Task: estimate the LDA result for rhombohedral ordered Al$_{1.5}$Ga$_{0.5}$O$_3$ (R3) (remark: doubtful: it includes the strain energy of another functional's geometry).
Answer: ΔH$_f$ -3.07 eV per atom

Task: estimate the PBEsol result for ScYAl2O6 (P-3m1).
Answer: ΔH$_f$ -3.35 eV per atom

Experimentally, ZnTe (F-43m) has a formation enthalpy of -28.1 kcal/mol (298 K).
Task: estimate the revPBE+D3 result for hexagonal ZnTe (P6$_3$mc).
Answer: ΔH$_f$ -0.41 eV per atom

Q: What does LDA give for monoclinic ordered Mg$_{0.5}$Hg$_{0.5}$S$_5$ (C2/m)?
A: The ΔH$_f$ is -0.25 eV per atom.

Q: What does rVV10 give for Ge2SbInTe5 (P3m1)?
A: The ΔH$_f$ is -0.14 eV per atom.

Q: What does SevenNet-l3i5 (machine-learned potential) give for MnFe (Pm-3m)?
A: The ΔH$_f$ is 0.08 eV per atom.

Experimentally, InSe (phase not stated) has a formation enthalpy of -118 kJ/mol (powder, 298.15 K, uncertainty 13 kJ/mol, auxiliary data not documented, oxygen combustion calorimetry).
Task: estimate the PBE result for beta-InSe (P6$_3$/mmc) (remark: doubtful: it includes the strain energy of another functional's geometry).
Answer: ΔH$_f$ -0.51 eV per atom

Experimentally, WS2 (P63/mmc) has a formation enthalpy of -259.4 kJ/mol (thermochemical tables).
Q: What does MACE-MPA-0 (machine-learned potential) give for tetragonal WS$_2$ (P4$_2$/mnm)?
A: The ΔH$_f$ is -0.37 eV per atom.

Q: What does PET-MAD-S 1.6 (machine-learned potential) give for orthorhombic ordered Mg$_{0.75}$Zn$_{0.25}$Te (Cmmm)?
A: The ΔH$_f$ is -0.79 eV per atom.

Q: What does LDA give for trigonal ordered Ge$_{0.25}$Si$_{0.75}$ (P3m1)?
A: The ΔH$_f$ is 0.02 eV per atom.

Q: What does r2SCAN+rVV10 give for monoclinic ZrSn$_3$S$_8$ (C2/m) (remark: doubtful: it includes the strain energy of another functional's geometry)?
A: The ΔH$_f$ is -0.88 eV per atom.

Q: What does r²SCAN give for orthorhombic InVO$_4$ (Cmmm) (remark: doubtful: it includes the strain energy of another functional's geometry)?
A: The ΔH$_f$ is -2.12 eV per atom.

Task: estimate the r²SCAN result for cubic SrMgHfTiO$_6$ (F$\bar{4}$3m).
Answer: ΔH$_f$ -3.22 eV per atom

Q: What does SevenNet-0 (machine-learned potential) give for rhombohedral GeSn$_2$C$_2$ (R3m) (remark: doubtful: it includes the strain energy of another functional's geometry)?
A: The ΔH$_f$ is 1.01 eV per atom.

Q: What does PBEsol give for TbCdAs (P-6m2)?
A: The ΔH$_f$ is -0.56 eV per atom.

Task: estimate the rSCAN result for orthorhombic Cd$_2$HgF$_6$ (Immm) (remark: doubtful: it includes the strain energy of another functional's geometry).
Answer: ΔH$_f$ -2.21 eV per atom